Ho2O2Se in I4/mmm
functional: DFT-HSE06
remark: 4f levels left out
computed band gap Eg: 2.94 eV

cyclodecasulfur (S)
functional: DFT-HSE06
computed band gap Eg: 2.96 eV
experiment: S (Fddd): band gap 2.5 eV

tetragonal Cd5Te4Se in I-4
functional: r²SCAN+rVV10
computed band gap Eg: 1.11 eV
experiment: Cd5Te4Se (alloy, F-43m): band gap 1.43 eV (photoluminescence)

tetragonal Ca4As2S in I-42d
functional: DFT-HSE06
computed band gap Eg: 2.38 eV

monoclinic As2Se2S in C2/m
functional: rev-vdW-DF2
computed band gap Eg: 0.71 eV
experiment: As2Se2S (amorphous): optical gap 1.94 eV

trigonal Mo2TeS3 in P3m1, start: r²SCAN
functional: GW (G₀W₀@r²SCAN)
computed band gap Eg: 0.59 eV

rhombohedral Sb4Te2S in R-3m
functional: DFT-HSE06
computed band gap Eg: 0.00 eV

orthorhombic LiCrTiO4 in Imma
functional: DFT-HSE06
computed band gap Eg: 3.52 eV

tetragonal CdZnSe2 in P-4m2
functional: DFT-HSE06
computed band gap Eg: 1.84 eV
experiment: CdZnSe2 (alloy, F-43m): band gap 2.1 eV (experimental value quoted from Adachi's 2009 compilation)

cubic Co2Zn11 in I-43m
functional: DFT-r2SCAN
computed band gap Eg: 0.00 eV

P2Cl4 in P21/c
functional: evGW0
computed band gap Eg: 4.25 eV

tetragonal AgIn3Sb2Te2 in P-4m2
functional: DFT-HSE06
computed band gap Eg: 0.45 eV